Simulation summary

Q: What does r²SCAN+rVV10 give for SnP (R3m)?
A: The D(E) averaged from about 0.4 eV below to about 0.4 eV above EF is 0.071 states/eV per atom.

Task: estimate the GGA-PBEsol result for CaPbTi2O6 (Amm2).
Answer: mean atomic volume 12.4 Å^3/atom

Task: estimate the DFT-LDA result for L12 Ni3Ge (Pm-3m) (-3% biaxial strain in the (111) plane) (remark: doubtful: the average over energy may be far from the value at the Fermi level itself, and can even change the other way).
Answer: D(E) averaged from about 0.2 eV below to about 0.2 eV above EF 0.524 states/eV per atom

Task: estimate the WC result for Ga3PAs2 (I-4m2) (-1.2% biaxial strain in the (001) plane).
Answer: strain energy 2.472 meV per atom and half-trace of the in-plane stress tensor (compression negative) -1.506 GPa

Task: estimate the GGA-PBEsol result for AgZn2AlS3O (Cm) (remark: doubtful).
Answer: ε(0) 9.8

Q: What does r²SCAN give for Nb3Ir (Pm-3n)?
A: The mean atomic volume is 17.1 Å^3/atom.
Experimentally, it has a volume of 16.92 Å³/atom (diffraction).

Task: estimate the PET-OMat-S (machine-learned potential) result for ScMoCr4 (F-43m).
Answer: aggregate compressional wave velocity VP 6.371 km s⁻¹, aggregate shear-wave velocity VS 3.101 km s⁻¹ and Debye temperature from elastic wave velocities 432.1 K

Task: estimate the GGA-PBEsol result for cubic Nb3Sn (-0.8% uniaxial strain along [001]).
Answer: mean atomic volume 18.2 Å^3/atom
Experiment gives unstrained Nb3Sn (Pm-3n) a volume of 18.64 Å³/atom (diffraction).